VTa3 [Fm-3m] by LDA → volume 16 Å³ per atom
AlAg2BO4 [I-4] by MACE-MPA-0 (machine-learned potential) → volume 11 Å³ per atom
KOsF6 [R-3m] by mBEEF → volume 15 Å³ per atom [experimental value: KOsF6 (R-3): volume 15.14 Å³/atom (diffraction)]
BiPd2Ca2 [P4/mbm] by r2SCAN+rVV10+SOC → volume 23 Å³ per atom
In2CuSe3Cl [Cm] by PBEsol → volume 27 Å³ per atom
CuScSe2 [P3m1] by HSE06 → volume 21 Å³ per atom
ordered In0.25Al0.75Sb0.25As0.75 [Pmm2] by HSE06 → volume 26 Å³ per atom
ordered GaSe0.75S0.25 [Pmc21] by HSE06+D3 → volume 24 Å³ per atom
ordered Hf3.5Zr0.5FeNiAs2 [Cm] by r²SCAN → volume 17 Å³ per atom
NbAsSe [Immm] by TM → volume 19 Å³ per atom
VMoF6 [P4/mmm] by PBEsol (remark: doubtful: two programs disagree under PBEsol) → volume 16 Å³ per atom
RhPt5Pd4 [P4/mmm] by PET-MAD-S 1.6 (machine-learned potential) → volume 15 Å³ per atom
Hf2Ti2N3 [C2/m] by PBEsol → volume 12 Å³ per atom
Hf6ReW2Pt3 [Cmmm] by r²SCAN → volume 18 Å³ per atom
PbSn3Ca2Sr2Te8 [C2/m] by PBEsol → volume 33 Å³ per atom
Ag3AsO4 [R3c] by PBEsol → volume 14 Å³ per atom [experimental value: Ag3AsO4 (P-43n): volume 14.31 Å³/atom (diffraction)]
Mo3CP [Cmcm] by HISS → volume 12 Å³ per atom
Cs2InBr5 [I4mm] by PBE0 → volume 43 Å³ per atom
K2SrCr2O8 [R-3m] by r²SCAN → volume 15 Å³ per atom
AlCa2Si [Amm2] by LDA → volume 25 Å³ per atom
In3Pt2 [C2/m] by PET-OMat-S (machine-learned potential) → volume 21 Å³ per atom
ordered Hf2Mo0.5W0.5Si2 [P4/m] by r2SCAN+SOC → volume 17 Å³ per atom
PbPd3 [R-3m] by MACE-MPA-0 (machine-learned potential) → volume 17 Å³ per atom [experimental value: PbPd3 (Pm-3m): volume 16.16 Å³/atom (diffraction)]
HgSe [Cm] by Stillinger-Weber (force field) → volume 28 Å³ per atom [experimental value: HgSe (F-43m): volume 27.98 Å³/atom (diffraction)]
Li2BaAs2 [I4/mmm] by PBEsol → volume 22 Å³ per atom
L12 PbPt3 [Pm-3m] by BEEF-vdW → volume 18 Å³ per atom [experimental value: volume 16.71 Å³/atom (diffraction)]
CoFeMn2 [R3m] by MACE-MPA-0 (machine-learned potential) → volume 11 Å³ per atom
CuCd2Mg [Fmmm] by HSE06 → volume 18 Å³ per atom
Pd10InHgSe2 [I4/mmm] by r²SCAN → volume 17 Å³ per atom
WTa3N4 [C2] by PBEsol → volume 10 Å³ per atom
Sr2Ag2ZrSe5 [C2/m] by r²SCAN → volume 25 Å³ per atom
ordered Cd0.2Zn0.8S0.4Se0.6 [Imm2] by PET-OMat-S (machine-learned potential) → volume 23 Å³ per atom